Calculated properties

We ran PET-MAD-S 1.6 (machine-learned potential) on Zr2TaSb (P4/mmm) and found that its ΔHf is -0.38 eV/atom.
We ran DFT-HSE06 on NaCuClI (P3m1) and found that its ΔHf is -1.13 eV/atom.
When AuAgSr₄O₄F₂ (C2/m) is calculated with rev-vdW-DF2 (remark: doubtful: it includes the strain energy of another functional's geometry), the ΔHf is -2.51 eV/atom.
When Ir₅Pd₅Ta₂ (P2/m) (1 + 1 superlattice) is calculated with OFR2 (remark: doubtful: it includes the strain energy of another functional's geometry), the ΔHf is -0.27 eV/atom.
We ran DFT-r2SCAN on Ir₅In (P3̄m1) and found that its ΔHf is 0.13 eV/atom.
We ran SevenNet-l3i5 (machine-learned potential) on Cu₄Pd₆ZnMg (P3̄m1) (2 + 2 superlattice) and found that its ΔHf is -0.35 eV/atom.
When SrHg₄As₂ (R3̄m) is calculated with MS-B86bl (remark: doubtful: it includes the strain energy of another functional's geometry), the ΔHf is -0.22 eV/atom.
We ran DFT-PBEsol on HfZrNi4Si4 (Cmme) (2 + 2 superlattice) and found that its ΔHf is -0.87 eV/atom.
When CuAu-ordered copper indium disulfide is calculated with DFT-r2SCAN, the ΔHf is -0.66 eV/atom. Experimentally, CuInS2 (I-42d) has a formation enthalpy of -222 kJ/mol (give or take 0.034, from 902 to 1,110 K, by Knudsen-cell mass spectrometry).
When NbScC₂ (P6₃/mmc) is calculated with PET-OMat-S (machine-learned potential), the ΔHf is -0.47 eV/atom.
We ran rev-vdW-DF2 on a sheet of SnNi₂Te₂ and found that its ΔHf is -0.20 eV/atom.
When BaAuAs (P63/mmc) is calculated with DFT-PBEsol, the ΔHf is -0.93 eV/atom.
When BaSr3In4P4 (I4mm) is calculated with PBEsol+D3(BJ) (remark: doubtful: it includes the strain energy of another functional's geometry), the ΔHf is -0.67 eV/atom.
When Ni₆MoNb (P3̄m1) (2 + 2 superlattice) is calculated with SevenNet-l3i5 (machine-learned potential), the ΔHf is -0.19 eV/atom.
When Ni₂TiSiGe (P4/mmm) (2 + 2 superlattice) is calculated with DFT-PBEsol, the ΔHf is -0.56 eV/atom.
We ran DFT-r2SCAN on NiTa (Pmma) and found that its ΔHf is -0.13 eV/atom.
We ran BEEF-vdW on GaAlCo₂Ge₂ (P2₁/c) (2 + 2 superlattice) and found that its ΔHf is -0.19 eV/atom.
We ran DFT-r2SCAN on ZnNi₂Fe₂Ta (P4̄m2) (2 + 2 superlattice) (remark: doubtful) and found that its ΔHf is -0.07 eV/atom.
We ran SOGGA11 on AlCoGe (P4/nmm) and found that its ΔHf is -0.44 eV/atom.
We ran SevenNet-0 (machine-learned potential) on TaTiIr10 (Pmma) (2 + 2 superlattice) and found that its ΔHf is -0.46 eV/atom.
We ran DFT-r2SCAN on IrNbSi (Pnma) and found that its ΔHf is -0.93 eV/atom.
When C11b Cr2Al (I4/mmm) is calculated with DFT-r2SCAN, the ΔHf is 0.03 eV/atom. Experimentally, it has a formation enthalpy of -32.7 kJ/mol (C11).
We ran DFT-HSE06 on GeHfO₃ (R3m) and found that its ΔHf is -2.61 eV/atom.
We ran DFT-HSE06 on Sr2MgZnP2F2 (P21/m) (2 + 2 superlattice) and found that its ΔHf is -2.10 eV/atom.
We ran WC on tetragonal YNbO4 (I41/a) (remark: doubtful: it includes the strain energy of another functional's geometry) and found that its ΔHf is -3.25 eV/atom.
When RuCoFeCr (I4̄m2) (1 + 1 superlattice) is calculated with DFT-PBEsol (remark: doubtful), the ΔHf is 0.07 eV/atom.
We ran DFT-PBEsol on SnPb₂MgSe₄ (C2/m) and found that its ΔHf is -0.67 eV/atom.
When stannic selenide (I4̄2d) is calculated with r²SCAN+D3(BJ) (remark: doubtful: it includes the strain energy of another functional's geometry), the ΔHf is -0.37 eV/atom. Experimentally, SnSe2 (P-3m1) has a formation enthalpy of -124.7 kJ/mol (298 K).
We ran TM on AlB2-type MgB2 (P6/mmm) and found that its ΔHf is -0.15 eV/atom. Experimentally, it has a formation enthalpy of -13.3 kcal/mol (298 K).
We ran DFT-PBEsol on Rh₂Ca₂SiGeN₂ (P4mm) (1 + 1 superlattice) and found that its ΔHf is -0.96 eV/atom.
We ran AM05 on Nb₂NaLiSe₆ (Amm2) (remark: doubtful: it includes the strain energy of another functional's geometry) and found that its ΔHf is -0.62 eV/atom.
When AgPtIr₂W₂Mo₂ (Pmm2) (1 + 1 superlattice) is calculated with DFT-r2SCAN, the ΔHf is -0.07 eV/atom.